Computed values

formula & space group & case & method & remark & net magnetic moment μ [Bohr magnetons per atom] & observed \\
\hline
Mn-Co-Sn compound MnCo$_2$Sn & Fm$\bar{3}$m, #225 & +3% uniaxial strain along [110] & DFT (PBEsol) & - & 1.3 & unstrained MnCo2Sn (Fm-3m): saturation moment per atom = 1.258 μB (5 K, SQUID magnetometry) \\
cobalt tin fluoride CoSnF$_6$ & I4/m, #87 & spins alternating (110) planes & HISS & - & 0.0 & - \\
calcium ruthenium iron germanide CaRuFeGe$_2$ & I$\bar{4}$m2, #119 & - & DFT-LDA & - & 0.3 & - \\
Mn-Co-Sn compound MnCoSn$_2$ & P6/mmm, #191 & spins parallel & PBEsol+SOC & - & 0.5 & - \\
iron germanide Fe$_7$Ge & I4/mmm, #139 & - & DFT (r2SCAN) & - & 2.3 & - \\
lithium iron iodide LiFeI$_4$ & P2/m, #10 & spins alternating (001) planes & MS1 & doubtful: a label or description may not fit the structure that was computed & 0.0 & - \\
radium chromium fluoride RaCrF$_6$ & R$\bar{3}$m, #166 & - & hybrid DFT (HSE06) & - & 0.2 & - \\
Ti$_3$Fe$_3$CN$_5$ & P3m1, #156 & - & DFT (r2SCAN) & - & 0.6 & - \\